Calculated properties

Crystal & Space group & System & Functional & Remark & Result & observed \\
\hline
YCu2Ge2 & I4/mmm & - & DFT (LDA) & - & near-Fermi-level density of states (DOS, window half-width ≈ 0.2 eV) 0.223 states/eV per atom & - \\
CsCl-type PdTi & - & - & DFT (r2SCAN) & - & volume 15.7 Å^3/atom & volume = 16.08 Å³/atom (diffraction) \\
La$_{2}$Se$_{2}$HI & Pmm2 & ε$_{biax}$ = -1% in the (100) plane & DFT (PBEsol) & - & total energy per atom referenced to zero strain 1.381 meV atom⁻¹; average in-plane stress (σ$_{xx}$ + σ$_{yy}$)/2 (tensile > 0) -0.826 GPa & - \\
Nb$_{5}$TaN$_{6}$ & Imm2 & - & SevenNet-0 (machine-learned potential) & - & G$_{H}$ 152.5 GPa; Young's modulus (Voigt–Reuss–Hill average) 395.2 GPa; ν (Hill average) 0.295; v$_{L}$ (polycrystal) 7.589 km/s; v$_{t}$ (polycrystal) 4.090 km/s; Debye temperature from elastic wave velocities 609.9 K & - \\
MoP & P-6m2 & +2% biaxial strain in the (10-10) plane & DFT (PBE) & - & near-Fermi-level density of states (DOS, window half-width ≈ 0.2 eV) 0.411 states/eV per atom; mean magnitude of the group velocity on the Fermi surface 5.949 10⁵ m/s; total energy per atom referenced to zero strain 15.48 meV atom⁻¹; average in-plane stress (σ$_{xx}$ + σ$_{yy}$)/2 (tensile > 0) 8.498 GPa & - \\
Pb2HfNbO6 & P4/mmm & - & DFT (PBEsol) & - & D$_{calc}$ 9.599 g/cm^3; average nearest-neighbor distance 2.193 Å; cell length a 4.075 Å; c lattice constant 8.146 Å; mean distance between the lead site and the 12 closest atoms 2.881 Å & - \\
Cu$_{2}$Ru & Fm$\bar{3}$m & - & PET-OMat-S (machine-learned potential) & - & wavenumber of the lowest-lying optical phonon at the Brillouin zone centre (negative if imaginary) 164.7 cm⁻¹ & - \\
indium antimonide-I & - & - & DFT (PBE) & - & G$_{H}$ 19.37 GPa; Young's modulus (Voigt–Reuss–Hill average) 49.52 GPa; elastic tensor component C$_{11}$ 54.34 GPa; elastic tensor component C$_{12}$ 28.61 GPa; elastic tensor component C$_{44}$ 25.49 GPa; ν (Hill average) 0.278 & shear modulus = 22.1 GPa (isotropic average of measured elastic constants), Young's modulus = 61.9 GPa (zincblende, isotropic polycrystal average), C11 = 67.2 GPa (ZnS type, single crystal, adiabatic), C12 = 36.7 GPa (zincblende, 298 K), C44 = 30.2 GPa (ZnS type, single crystal, adiabatic), Poisson's ratio = 0.298 (isotropic average of measured elastic constants) \\
WMoS2Se2 & P3m1 & - & r2SCAN+D3(BJ) & - & calculated E$_{g}$ (direct) 1.477 eV & WMoS2Se2 (alloy, P63/mmc): optical gap = 1.74 eV (nanostructure, UV-Vis absorbance) \\
FePdLaGe$_{2}$ & F222 & ε$_{biax}$ = -2.4% in the (001) plane & DFT (PBEsol) & - & cell length a 5.837 Å; unit-cell edge length b 5.854 Å; c lattice constant 10.45 Å; D$_{calc}$ 8.302 g/cm^3; average nearest-neighbor distance 2.594 Å; shortest Ge nearest-neighbour distance 2.443 Å & - \\
YGa$_{3}$In$_{2}$N$_{6}$ & P3m1 & ε$_{biax}$ = +1.5% in the (0001) plane & PET-MAD-S 1.6+D3(BJ) (machine-learned potential) & - & total energy per atom referenced to zero strain 5.083 meV atom⁻¹; average in-plane stress (σ$_{xx}$ + σ$_{yy}$)/2 (tensile > 0) 3.853 GPa & - \\
tetragonal Ruddlesden–Popper La4310 & - & ε$_{biax}$ = +1.6% in the (001) plane & PET-OMat-S (machine-learned potential) & - & total energy per atom referenced to zero strain 5.639 meV atom⁻¹; average in-plane stress (σ$_{xx}$ + σ$_{yy}$)/2 (tensile > 0) 4.406 GPa & - \\
Al$_{8}$CuPtIr$_{2}$ & C222 & uniaxial strain ∥ [001]: +2.4% & RPBE & doubtful: the average over energy may be far from the value at the Fermi level itself, and can even change the other way & near-Fermi-level density of states (DOS, window half-width ≈ 0.4 eV) 0.425 states/eV per atom & - \\
ZrCaSb$_{2}$ & R$\bar{3}$m & - & DFT (PBE) & - & formation energy per atom -0.81 eV/atom & - \\
Ta$_{2}$ZrHfO$_{8}$ & Pm & uniaxial strain ∥ [100]: -4.5% & DFT (r2SCAN) & - & cell length a 5.152 Å; unit-cell edge length b 3.341 Å; c lattice constant 7.832 Å; D$_{calc}$ 9.662 g/cm^3; average nearest-neighbor distance 2.057 Å; shortest Hf nearest-neighbour distance 2.043 Å & - \\
TaNbSe8 & P422 & - & DFT (PBE) & - & near-Fermi-level density of states (DOS, window half-width ≈ 0.2 eV) 0.262 states/eV per atom & - \\
MoHfP$_{2}$ & Imm2 & uniaxial strain ∥ [001]: -2.4% & DFT (PBE) & - & mean magnitude of the group velocity on the Fermi surface 3.102 10⁵ m/s; total energy per atom referenced to zero strain 5.773 meV atom⁻¹; uniaxial stress (+ tensile, − compressive) -4.761 GPa & - \\
ZrHfN$_{2}$ & C2/m & ordering with C2/m symmetry, 58% of pairs unlike & DFT (PBE) & - & volume 11.9 Å^3/atom & - \\
SnPbZn$_{2}$ & Pm & - & optB86b-vdW & - & near-Fermi-level density of states (DOS, window half-width ≈ 0.2 eV) 0.393 states/eV per atom; mean magnitude of the group velocity on the Fermi surface 11.29 10⁵ m/s & - \\
TaS$_{2}$ (tantalum disulfide) & - & atomically thin sheet, +4% equibiaxial in-plane strain & DFT (PBE) & - & electron work function 6.00 eV & - \\
BaCa2PAs & P4mm & +1.6% biaxial strain in the (100) plane & HSE06@PBE & - & calculated E$_{g}$ (direct) 2.370 eV & - \\
Ga$_{4}$Al$_{4}$Sb$_{5}$As$_{3}$ & P3m1 & - & DFT (LDA) & - & volume 26.2 Å^3/atom & - \\
BaTiO$_{3}$ (barium titanate) & Pm$\bar{3}$m & at the lattice parameters of PbTiO$_{3}$ & DFT (PBEsol) & - & ν (Hill average) 0.245; v$_{L}$ (polycrystal) 7.757 km/s; v$_{t}$ (polycrystal) 4.506 km/s; Debye temperature from elastic wave velocities 649.1 K & unstrained BaTiO3 (P4mm): Poisson's ratio = 0.3 (ceramic, poled, 5.55 g/cm3), longitudinal speed of sound = 5.47 km/s (thickness mode of piezoelectric plate), transverse speed of sound = 3.03 km/s (293 K, sample density 5.5 g/cm3) \\
FePd (iron palladium) & R$\bar{3}$m & ε$_{biax}$ = -2% in the (0001) plane & MACE-MPA-0 (machine-learned potential) & - & total energy per atom referenced to zero strain 13.06 meV atom⁻¹; average in-plane stress (σ$_{xx}$ + σ$_{yy}$)/2 (tensile > 0) -7.832 GPa & - \\
Sn$_{2}$Zr & Fddd & - & PET-OMAD-S (machine-learned potential) & - & formation energy per atom -0.53 eV/atom & - \\
V$_{2}$TaCN$_{2}$ & Amm2 & biaxially strained by -2.4% in the (001) plane, cell otherwise fixed & DFT (r2SCAN) & - & average nearest-neighbor distance 2.080 Å; shortest Ta nearest-neighbour distance 2.136 Å; longest Ta bond length in the first coordination shell 2.171 Å & - \\
CsAuCuCl3 & Ama2 & -1.6% uniaxial strain along [100] & DFT (PBE) & - & longest Cu bond length in the first coordination shell 2.265 Å; mean transverse strain ε$_{trans}$ 0.353 % & - \\
HfSiC$_{2}$ & P6$_{3}$mc & - & DFT (PBEsol) & - & electron band mass 0.49 m₀ & - \\
Pb$_{2}$SSe & R$\bar{3}$m & under 1 GPa & DFT (LDA) & - & wavenumber of the lowest-lying optical phonon at the Brillouin zone centre (negative if imaginary) 50.41 cm⁻¹ & - \\
WSnO$_{5}$ & Pmn2$_{1}$ & uniaxial strain ∥ [001]: -3.6% & PET-OMat-S (machine-learned potential) & doubtful & total energy per atom referenced to zero strain 9.604 meV atom⁻¹; uniaxial stress (+ tensile, − compressive) -5.982 GPa & - \\
NbP (niobium phosphide) & P$\bar{6}$m2 & - & PET-OMAD-S (machine-learned potential) & - & formation energy per atom -1.09 eV/atom & - \\
Ca2ZnO3 & P-6m2 & - & rigid-ion Morse (force field) & without LO-TO splitting & ω$_{max}$(Γ) 697 cm⁻¹ & - \\